Computed values

PBE+D3(BJ) run on CdCl2 (R-3m, #166), sheet, 2L finished: electron effective mass m* = 0.42 mₑ
DFT-PBEsol run on Y2In2Sc4AlGa3N12 (C2, #5) (remark: doubtful: it includes the strain energy of another functional's geometry) finished: formation enthalpy = -1.05 eV/atom
DFT-PBEsol run on ordered K0.8Na0.2Cl(010) slab (Immm, #71), 12.3 Å thin film finished: average nearest-neighbor distance = 3.003 Å, vertical distance between the film's topmost and bottommost nuclei = 9.418 Å, shortest interatomic distance d_min = 2.840 Å
DFT-PBE run on Na2LiN3C3O3 (Cm, #8) finished: ρ = 1.778 g/cm³, average nearest-neighbor distance = 1.490 Å, unit-cell parameter a = 6.194 Å, unit cell dimension b = 10.76 Å, cell parameter along the c axis = 5.426 Å, conventional unit-cell parameter β = 112.4 deg
DFT-PBEsol run on LiLaSnP2 (Pmmm, #47), neutral V(P), 30-atom supercell finished: average nearest-neighbor outward relaxation at the defect site = -0.321 Å, greatest distance moved by any host atom = 0.321 Å
DFT-r2SCAN run on ordered Zr0.5Ti0.5Si2 (P2/c, #13), neutral O(i), 36-atom supercell, elemental reference states (remark: doubtful: it includes the strain energy of another functional's geometry) finished: defect formation energy = -1.43 eV
DFT-PBE run on V2SnPtS4Se4, sheet finished: net magnetization = 0.17 Bohr magnetons per atom
DFT-PBEsol run on Heusler MnNi2Si finished: density of states within about 0.4 eV of the Fermi energy = 0.660 states/eV per atom, spin polarisation in the vicinity of the Fermi level = -24.26 %, highest spin magnetic moment among all atomic sites = 3.197 Bohr magnetons
DFT-PBEsol run on GaVGe2(11-20) slab (P3m1, #156), 6.2 Å thin film (remark: doubtful: the cell's symmetry or starting geometry may have kept it from a lower structure) finished: workfunction = 4.44 eV
DFT-PBEsol run on WMoGe2Si2 (P4mm, #99), Ga(Ge) (next to 1 Mo, 5 Si and 4 W), 6.25% Ga doping finished: density of states within about 0.4 eV of the Fermi energy = 0.197 states/eV per atom
DFT (LDA) run on Tm4CdHgS8 (F-43m) finished: ρ = 6.327 g/cm³, average nearest-neighbor distance = 2.551 Å, unit-cell parameter a = 10.93 Å, average distance between Cd and its 4 nearest neighbours = 2.502 Å, average distance between Hg and its 4 nearest neighbours = 2.517 Å
DFT-PBE run on Y2CoGa8 (P4/mmm, #123), neutral V(Ga) (site 2 of 3), 33-atom supercell finished: density of states within about 0.4 eV of the Fermi energy = 0.344 states/eV per atom
r2SCAN+SOC run on PdIr (R-3m, #166) finished: density of states within about 0.2 eV of the Fermi energy = 1.168 states/eV per atom, avg. Fermi velocity vF = 3.949 10⁵ m/s
DFT-r2SCAN run on β-Pt2Si finished: density of states within about 0.4 eV of the Fermi energy = 0.207 states/eV per atom
DFT-PBEsol run on rock-salt SnSe (Fm-3m, #225), neutral Sn(Se), Sn-rich limit, 32-atom supercell (remark: doubtful: it includes the strain energy of another functional's geometry) finished: defect formation energy = 0.68 eV
TPSS run on ThSc3As4 (Pm-3m, #221) finished: density of states within about 0.4 eV of the Fermi energy = 0.297 states/eV per atom
RPBE run on ordered Ge0.5Si0.5O2 (Cmmm, #65), neutral V(O) (next to 2 Ge and 1 Si), in-plane biaxial strain of -1.5%, (001)-oriented ({001} in the tetragonal setting), supercell size 24 atoms, elemental reference states (remark: doubtful: it includes the strain energy of another functional's geometry) finished: defect formation energy = 4.02 eV
MS2 run on GaBNSb(11-20) slab (P3m1, #156), 8.6 Å thin film (remark: doubtful: it includes the strain energy of another functional's geometry) finished: E_surf = 0.26 J m⁻²
rev-vdW-DF2 run on ordered PtS0.5Se1.5 (Pm, #6) finished: density of states within about 0.2 eV of the Fermi energy = 0.195 states/eV per atom
rev-vdW-DF2 run on TiTaNbC3(010) slab (Imm2, #44), 8.9 Å thin film finished: workfunction = 3.96 eV
DFT-PBEsol run on phenacite-type Ge3N4(0001) slab, 6.2 Å thin film (remark: doubtful: it includes the strain energy of another functional's geometry) finished: E_surf = 2.01 J m⁻²
WC run on Au2Cu (P-3m1), (0001) surface, 19.9 Å film finished: density of states within about 0.2 eV of the Fermi energy = 0.293 states/eV per atom
DFT-PBE run on NaCrSe2 (R-3m, #166) finished: atomic volume = 21.0 A^3/atom; vs experiment: volume = 20.50 Å³/atom (300 K, diffraction)
DFT-r2SCAN run on NaCu4Sb2 (R-3m), (11-20) surface, 4.3 Å film (remark: doubtful: it includes the strain energy of another functional's geometry) finished: E_surf = 0.76 J m⁻²